LuSb2O4Cl in P4/mmm by r2SCAN => calculated minimum vertical gap between the valence and conduction bands 1.88 eV, calculated band gap in the presence of spin-orbit coupling 1.28 eV
PuNpRb2S4 in P2/m by HSE06 => calculated minimum vertical gap between the valence and conduction bands 1.46 eV
TeSe4 in Cc by HSE06 => calculated minimum vertical gap between the valence and conduction bands 1.31 eV, calculated band gap in the presence of spin-orbit coupling 1.11 eV, calculated smallest direct gap including spin–orbit coupling (SOC) 1.15 eV; vs measured: Te0.2Se0.8 (alloy, P3121): band gap = 1.53 eV (film, transmittance and reflectance)
AcLa2Cs3Se6 in C2/m by HSE06 => calculated minimum vertical gap between the valence and conduction bands 3.16 eV, calculated band gap in the presence of spin-orbit coupling 2.84 eV, calculated smallest direct gap including spin–orbit coupling (SOC) 3.07 eV
Rb8As2Te in Immm by HSE06 => calculated minimum vertical gap between the valence and conduction bands 0.96 eV, calculated band gap in the presence of spin-orbit coupling 0.82 eV, calculated smallest direct gap including spin–orbit coupling (SOC) 0.95 eV
MgFe3(PO4)3 in P1 by HSE06 => calculated minimum vertical gap between the valence and conduction bands 1.53 eV
RbInPO5H in P4_32_12 by HSE06 => calculated minimum vertical gap between the valence and conduction bands 5.43 eV, calculated band gap in the presence of spin-orbit coupling 5.42 eV
U2SrBa3O9 in C2 by HSE06 => calculated minimum vertical gap between the valence and conduction bands 3.90 eV
Ag3AlSe3 in P21/c by HSE06 => calculated minimum vertical gap between the valence and conduction bands 1.96 eV, calculated band gap in the presence of spin-orbit coupling 1.74 eV
TiRhF6 in P-1 by HSE06 => calculated minimum vertical gap between the valence and conduction bands 2.58 eV
CdCeAsN in P4/nmm by HSE06 => calculated minimum vertical gap between the valence and conduction bands 0.82 eV, calculated band gap in the presence of spin-orbit coupling 0.64 eV, calculated smallest direct gap including spin–orbit coupling (SOC) 0.64 eV
ZrSbH in P-6m2 by HSE06 => calculated minimum vertical gap between the valence and conduction bands 0.06 eV, calculated band gap in the presence of spin-orbit coupling 0.00 eV
Zr6O11 in Pmm2 by GW (G0W0@r2SCAN) => calculated minimum vertical gap between the valence and conduction bands 1.81 eV, VBM quasiparticle weight Z 0.75, Z_CBM 0.75, calculated band gap in the presence of spin-orbit coupling 1.35 eV, calculated smallest direct gap including spin–orbit coupling (SOC) 1.79 eV
Ba5Ti2As6 in Pbam by HSE06 => calculated minimum vertical gap between the valence and conduction bands 1.24 eV, calculated band gap in the presence of spin-orbit coupling 0.83 eV
MnCoAc2O6 in Fm-3m by HSE06 => calculated minimum vertical gap between the valence and conduction bands 2.98 eV, calculated band gap in the presence of spin-orbit coupling 2.04 eV
C34H20N2O8 in P-1 by HSE06 => calculated minimum vertical gap between the valence and conduction bands 1.57 eV, calculated band gap in the presence of spin-orbit coupling 1.51 eV